We ran r²SCAN on RbNa$_2$NbO$_4$ (I-42m) and found that its r2SCAN electronic dielectric constant is 2.73.
We ran r²SCAN on YBiTeSe$_2$ (R3m) and found that its r2SCAN electronic dielectric constant is 10.65.
We ran r²SCAN on Na$_2$ZrF$_6$ (P-31m) and found that its r2SCAN electronic dielectric constant is 2.03.
When La$_2$SnS$_5$ (Pbam) is calculated with r²SCAN, the r2SCAN electronic dielectric constant is 9.81.
We ran r²SCAN on orthorhombic BaF$_2$ (Pnma) and found that its r2SCAN electronic dielectric constant is 2.46. In experiments on BaF2 (Fm-3m), the electronic permittivity is 2.16.
When TlSe-type TlInS$_2$ is calculated with r²SCAN, the r2SCAN electronic dielectric constant is 7.15. Measurements on TlInS2 (C2/c) find an electronic permittivity of 6.55 (in the basal plane, 300 K, Wemple-DiDomenico fit to the visible and near-infrared index).
When Na$_5$Li(O$_2$)$_3$ (P-62m) is calculated with r²SCAN, the r2SCAN electronic dielectric constant is 2.44.
When Sr2PbTeO6 (C2/m) is calculated with r²SCAN, the r2SCAN electronic dielectric constant is 4.38.
We ran r²SCAN on Rb$_2$BeF$_4$ (Pnma) and found that its r2SCAN electronic dielectric constant is 2.00.
We ran r²SCAN on Ca$_3$(CN$_2$)Te$_2$ (C2/m) and found that its r2SCAN electronic dielectric constant is 4.89.
When Ca(BH$_4$)$_2$ (C2) is calculated with r²SCAN, the r2SCAN electronic dielectric constant is 2.75.
When KBiP2O7 (P1) is calculated with r²SCAN, the r2SCAN electronic dielectric constant is 2.88.
When half-Heusler LiMgAs is calculated with r²SCAN, the r2SCAN electronic dielectric constant is 6.80.
When CaHgO$_2$ (R-3m) is calculated with r²SCAN, the r2SCAN electronic dielectric constant is 3.91.
When B5SeS4 (C2/m) is calculated with r²SCAN, the r2SCAN electronic dielectric constant is 5.70.
We ran r²SCAN on SrTiN$_2$ (P4/nmm) and found that its r2SCAN electronic dielectric constant is 7.24.
We ran r²SCAN on LaCuOS (P4/nmm) and found that its r2SCAN electronic dielectric constant is 6.70.
We ran r²SCAN on LuAgCu4S4 (P2/c) and found that its r2SCAN electronic dielectric constant is 9.54.
We ran r²SCAN on Pb$_3$Zn$_3$WO$_6$(PO$_4$)$_2$ (P321) and found that its r2SCAN electronic dielectric constant is 4.06.
When PbSiO$_3$ (P2$_1$2$_1$2$_1$) is calculated with r²SCAN, the r2SCAN electronic dielectric constant is 3.48.
When Rb$_2$TlAlF$_6$ (F-43m) is calculated with r²SCAN, the r2SCAN electronic dielectric constant is 2.30.
We ran r²SCAN on KMgP (P4/nmm) and found that its r2SCAN electronic dielectric constant is 5.34.
We ran r²SCAN on ScBr$_3$ (R-3c) and found that its r2SCAN electronic dielectric constant is 4.60.
When BaHAt (P4/nmm) is calculated with r²SCAN, the r2SCAN electronic dielectric constant is 4.71.